Calculated properties

Within PBEsol, Al<sub>3</sub>Y<sub>3</sub>AgCuZn (space group #174) is found to have a near-Fermi-level density of states (DOS, window half-width ≈ 0.2 eV) of 0.536 states/eV per atom.
Within PBEsol, Zn<sub>4</sub>Sn<sub>3</sub>SiP<sub>8</sub> (space group #5) is found to have an electron band mass of 0.32 m0.
Within r2SCAN+D3(BJ), tin disulfide (space group #187) is found to have a median of the energy distribution of optical transitions of 5.695 eV.
Within r2SCAN, LuPt2Al2 (space group P4/nmm) (+2% uniaxial strain along [110]) is found to have a volume of 18 Å3/atom.
the La-Pt-Ga compound LaPtGa<sub>2</sub> (space group #65) (-1.5% (010) biaxial strain) was studied in r2SCAN, where its longest Pt–neighbour distance in the first coordination sphere equals 2.934 angstrom and its strain perpendicular to the (010) plane equals 0.856 %.
zinc rhodium telluride (ZnRhTe) (space group #216) was studied in HSE06, where its calculated electronic band gap equals 0.0 eV.
Within r2SCAN, Ta2O5 (space group Cmmm) (+1.8% shear strain between [001] and [100]) is found to have a strain energy of 0.941 meV per atom and a τ of 1.216 GPa.
yttrium tungsten oxide (Y<sub>6</sub>WO<sub>12</sub>) (space group #148) (at 12 GPa) was studied in PBEsol, where its volume equals 12 Å3/atom. When Y6WO12 (R-3) at ambient pressure is measured, the volume is 13.45 Å³/atom (diffraction).
Within optPBE-vdW, lead tin sulfide (Pb<sub>2</sub>SnS<sub>3</sub>) (space group #38) (under uniaxial strain of -0.5% in the [001] direction) is found to have a calculated electronic band gap of 0.8 eV.
Within HSE06, potassium lithium antimonide (K<sub>2</sub>LiSb) (space group #63) is found to have a calculated direct gap E<sub>g</sub>,dir of 1.549 eV.
Within PBEsol, ZrTi<sub>3</sub>Co<sub>2</sub>Ni<sub>2</sub>Ge<sub>4</sub> (space group #6) (at 3 GPa) is found to have a volume of 14 Å3/atom.
Within LDA, the Ti-Ni-Al compound TiNi<sub>2</sub>Al (space group #123) is found to have a lowest optical-branch frequency at the BZ center (negative for an imaginary mode) of 150.3 cm-1.
Within r2SCAN+rVV10, C<sub>2</sub>H<sub>8</sub>MgN<sub>2</sub>O<sub>4</sub>Te<sub>2</sub> (space group #14) (at 8 GPa) (remark: doubtful) is found to have an electron band mass of 1.32 m0.
potassium cadmium indium chloride (KCdInCl<sub>6</sub>) (space group #149) was studied in HSE06, where its electron band mass equals 0.57 m0.
the Sc-Co-Ga compound Sc<sub>5</sub>Co<sub>4</sub>Ga (space group #123) (uniaxial strain ∥ [100]: +2.4%, transverse dimensions constant) was studied in PBEsol, where its avg. NN distance r<sub>NN</sub> equals 2.701 angstrom, its shortest Sc–X distance (X in the first shell) equals 2.662 angstrom and its longest Sc–neighbour distance in the first coordination sphere equals 3.183 angstrom.
the Nb-Pd compound Nb<sub>5</sub>Pd (space group #65) was studied in rVV10, where its near-Fermi-level density of states (DOS, window half-width ≈ 0.2 eV) equals 0.865 states/eV per atom.
magnesium cadmium beryllium sulfide (Mg<sub>4</sub>CdBeS<sub>6</sub>) (space group #10) was studied in MACE-MPA-0 (machine-learned potential), where its shear modulus (VRH average) equals 30.30 GPa, its polycrystalline Young's modulus (Hill) equals 70.47 GPa, its VRH Poisson's ratio equals 0.163, its polycrystalline longitudinal elastic wave velocity v<sub>l</sub> equals 4.870 km s⁻¹, its S-wave velocity of the polycrystalline material equals 3.091 km s⁻¹ and its Debye temperature Θ<sub>D</sub> from the average sound velocity equals 386.6 K.
Sc<sub>2</sub>CS (space group #166) was studied in RPA@r2SCAN, where its enthalpy of formation equals -1.6 eV/atom.
Within r2SCAN, UCuSn (space group P63/mmc) (+1% biaxial strain in the (0001) plane) is found to have a volume of 20 Å3/atom.
Within r2SCAN, Sr<sub>2</sub>Ca<sub>2</sub>Sb<sub>2</sub>Se (space group #139) is found to have a volume of 35 Å3/atom.
the Pt-Co-Ni compound Pt<sub>4</sub>CoNi (space group #129) (+3% shear, axes [110] and [001]) was studied in r2SCAN, where its net magnetic moment μ equals 0.7 μB per atom.
the Eu-Ni compound Eu<sub>2</sub>Ni<sub>3</sub> (space group #164) was studied in PBEsol, where its elastic tensor component C<sub>13</sub> equals 11.07 GPa, its elastic tensor component C<sub>33</sub> equals 37.13 GPa, its elastic tensor component C<sub>44</sub> equals 8.46 GPa, its maximum site-projected spin moment equals 6.742 μ_B and its VRH Poisson's ratio equals 0.272.
Within BEEF-vdW, yttrium cobalt palladium carbide (Y<sub>2</sub>CoPdC) (space group #123) (+2% (001) biaxial strain) is found to have a volume of 19 Å3/atom.
Within HSE12s, iron cobalt platinum nitride (FeCo<sub>2</sub>PtN) (space group #123) (at 12 GPa) is found to have a calculated electronic band gap of 0.0 eV.
Within PET-OMat-S (machine-learned potential), the Ni-Co-Pd compound NiCo<sub>2</sub>Pd (space group #156) is found to have a B<sub>0</sub> of 184 GPa.
Within r2SCAN, the Sc-Hf-Fe compound ScHf<sub>2</sub>Fe<sub>9</sub> (space group #166) is found to have a net magnetic moment μ of 1.5 μB per atom.
Within r2SCAN, ordered CuS<sub>0.5</sub>Te<sub>0.5</sub> (space group #160) (at 4.5 GPa) is found to have a ΔV/V of -5.513 %.
Within PBEsol, In2CF2 (space group P-3m1) is found to have a shear modulus (VRH average) of 45.68 GPa, a polycrystalline Young's modulus (Hill) of 120.8 GPa, an elastic tensor component C<sub>11</sub> of 206.4 GPa, an elastic tensor component C<sub>12</sub> of 75.12 GPa, an elastic tensor component C<sub>13</sub> of 98.54 GPa and an elastic tensor component C<sub>33</sub> of 109.7 GPa.
Within AM05, zircon-type lutetium orthovanadate (space group #141) (+3% (001) biaxial strain) is found to have a hole eff. mass (directional harmonic avg.) of 4.393 m0.
hafnium niobium phosphide (HfNb<sub>2</sub>P) (space group #63) was studied in PBEsol, where its near-Fermi-level density of states (DOS, window half-width ≈ 0.2 eV) equals 0.456 states/eV per atom.
the Rh-Au-Cu compound RhAuCu<sub>4</sub> (space group #47) (-1.5% (001) biaxial strain) was studied in PET-OMAD-S (machine-learned potential), where its volume equals 13 Å3/atom.
Within PBEsol, BeTiIrAl (space group F-43m) is found to have a volume of 13 Å3/atom.